Calculated properties

* AlGeO3 [R-3]: Meep, on r2SCAN with the gap of HSE06 wire-grid polarisation extinction ratio for 365 nm light 0.7 dB, WGP transmittance at 365 nm 94 %
* Sr<sub>3</sub>Sn<sub>4</sub> [Cmcm, orthorhombic]: r2SCAN meta-GGA bulk modulus 37 GPa
* NiPtGe<sub>2</sub> [P2<sub>1</sub>/m, monoclinic]: r2SCAN meta-GGA rigidity modulus 65 GPa, tensile modulus 172 GPa
* Ag<sub>2</sub>CdO<sub>4</sub> [I4<sub>1</sub>/amd, tetragonal]: r2SCANh, of the electrons alone, at long wavelengths birefringence Δn 0.784, refractive index (RI) 2.448
* CaYZn<sub>10</sub> [Pmmm, orthorhombic]: r2SCAN meta-GGA r²SCAN fraction of the positive part of CTE(300 K) compensated by modes with γ<sub>i</sub> < 0 0.00 %, mean linear thermal expansion coefficient at 300 K within the full quasi-harmonic approximation (r2SCAN) 20.8 10⁻⁶/K, Young's modulus × (r2SCAN average linear CTE at 300 K)² 45.8 J/(m³ K²)
* Rh<sub>2</sub>TeO<sub>6</sub>(211) slab [P4<sub>2</sub>/mnm, tetragonal]: r2SCAN+U specific surface energy 1.35 J/m2
* SrSi<sub>6</sub>N<sub>8</sub> [Imm2, orthorhombic]: an optimally tuned hybrid with spin-orbit coupling calculated band-gap energy 5.19 eV [experiment: band gap 3.6 eV (powder, diffuse reflectance edge)]
* Bi2SnTe4 [R-3m]: HSE06 hybrid DFT calculated minimum direct band gap 0.65 eV